Computed values

When HfPdSi (space group Pnma) is calculated with HISS, the volume is 16 Å³ per atom. Measurements on it find a volume of 16.05 Å³/atom (diffraction).
We ran r²SCAN on TiNbW2C3 (space group P2/m) ((2,2) superlattice) and found that its density is 11.12 g/cm³, its mean distance to the nearest neighbour is 2.113 Å, its lattice constant a is 5.293 Å, its lattice constant b is 3.077 Å, its lattice constant c is 10.18 Å and its β of the conventional cell is 101.4 °.
We ran GGA-PBEsol on Zr2Fe3W (space group R-3m) and found that its bulk modulus is 204 GPa.
We ran r²SCAN on SrZnIn2Sn (space group I4mm) and found that its volume is 27 Å³ per atom.
When In2NbVO8 (space group C2/m) ((2,2) superlattice) is calculated with r²SCAN, the hole mass (harmonic mean over directions) is 1.768 m_e.
We ran v2-sregTM on NiPtAu2Ag4 (space group Pc) ((2,2) superlattice) and found that its computed band gap is 0.0 eV.
We ran GGA-PBEsol on Fe6AlGa (space group Pmmm) ((3,3) superlattice) and found that its mean distance from Al to its 8 nearest neighbours is 2.452 Å.
We ran SCAN on TiNbCu4Al2 (space group P4/mmm) ((1,1) superlattice) and found that its density of states within about 0.4 eV of the Fermi level is 0.465 states/eV per atom, its spin polarisation near the Fermi level is 9.06 % and its largest spin moment on one atom is 0.671 μB.
When Ca2MoSeO8 (space group P2/c) ((2,2) superlattice) is calculated with HSE, the hole mass (harmonic mean over directions) is 2.440 m_e.
We ran r²SCAN on BaSr2TeS2 (space group Cc) and found that its volume is 33 Å³ per atom.
We ran r²SCAN on Ti4Co (space group I4/m) and found that its lattice constant a is 7.083 Å, its lattice constant c is 3.053 Å, its density is 5.430 g/cm³, its mean distance to the nearest neighbour is 2.571 Å and its mean distance from Co to its 8 nearest neighbours is 2.571 Å.
We ran HSE on Ba2Sr2Hg3Ga (space group Pmm2) ((1,1) superlattice) and found that its computed band gap is 0.0 eV.
When L12 Ni3Mn (space group Pm-3m) is calculated with GGA-PBEsol, the density is 8.913 g/cm³, the mean distance to the nearest neighbour is 2.478 Å, the lattice constant a is 3.504 Å and the mean distance from Mn to its 12 nearest neighbours is 2.478 Å. In experiments on it, a = 3.58 Å (cP4).
We ran HSE on YLuGe2 (space group Pmma) ((1,1) superlattice) and found that its density of states within about 0.4 eV of the Fermi level is 0.373 states/eV per atom.
We ran SevenNet-0 (machine-learned potential) on Sc2Rh4Ni2BC (space group P4/mmm) (1 + 1 superlattice) and found that its volume is 13 Å³ per atom.
We ran HISS+SOC on VPdIr4 (space group C2/m) and found that its computed band gap is 0.0 eV.
We ran PET-OMat-S (machine-learned potential) on WRh (space group Pmma) and found that its elastic Debye temperature is 390.6 K.
When AlB2 (space group P6/mmm) is calculated with HLE17, the computed band gap is 0.0 eV.
When HfVSe4 (space group P-3m1) is calculated with rVV10+SOC, the net magnetic moment is 0.2 μB per atom.
We ran PET-MAD-S 1.6 (machine-learned potential) on In4HgSeS2 (space group P2/m) and found that its shear modulus (Hill average) is 17.93 GPa, its Young's modulus (Hill average) is 47.63 GPa, its highest zone-centre vibration of the computed cell is 172.5 cm⁻¹, its Poisson's ratio (Hill average) is 0.328, its longitudinal speed of sound in a polycrystal is 3.203 km/s and its transverse speed of sound in a polycrystal is 1.619 km/s.
We ran PET-MAD-S 1.6 (machine-learned potential) on chalcopyrite AgInS2 (space group I-42d) and found that its formation energy is -0.6 eV per atom.
When MgGeSbAs (space group I212121) (3 + 3 superlattice) is calculated with PET-MAD-S 1.6 (machine-learned potential), the volume is 28 Å³ per atom.
We ran PET-OMat-S (machine-learned potential) on Sr2CoGe (space group R3m) and found that its volume is 32 Å³ per atom.
When TiCoGe (space group Pnma) is calculated with PET-OMat-S (machine-learned potential), the formation energy is -0.6 eV per atom.
We ran HSE06+D3 on Lu2H2ClI3 (space group P3m1) and found that its computed band gap is 4.0 eV.
When La2Au8InAg (space group P-4m2) (2 + 2 superlattice) is calculated with r²SCAN, the formation energy is -0.5 eV per atom.
When Fe3Pt4Ni (space group I4/mmm) is calculated with rVV10, the net magnetic moment is 1.4 μB per atom.
When Zn2Cd2S2SeTe (space group C2) ((1,1) superlattice) is calculated with r²SCAN, the median energy of the optical transitions is 5.577 eV.
When fergusonite YNbO4 is calculated with HSE, the computed band gap is 5.3 eV. Measurements on YNbO4 (C2/c) find an optical gap of 4.4 eV (at an unstated temperature, from Tauc plots of transmittance, on a single crystal).
When a freestanding sheet of Mg2Ga2S5 is calculated with rVV10, the electron affinity is 4.5 eV.
When Zr6CdIn (space group Pm-3) ((1,1) superlattice) is calculated with r²SCAN, the volume is 22 Å³ per atom.
We ran PET-OMat-S (machine-learned potential) on RhPt2AlGa (space group Cmmm) ((1,1) superlattice) and found that its volume is 15 Å³ per atom.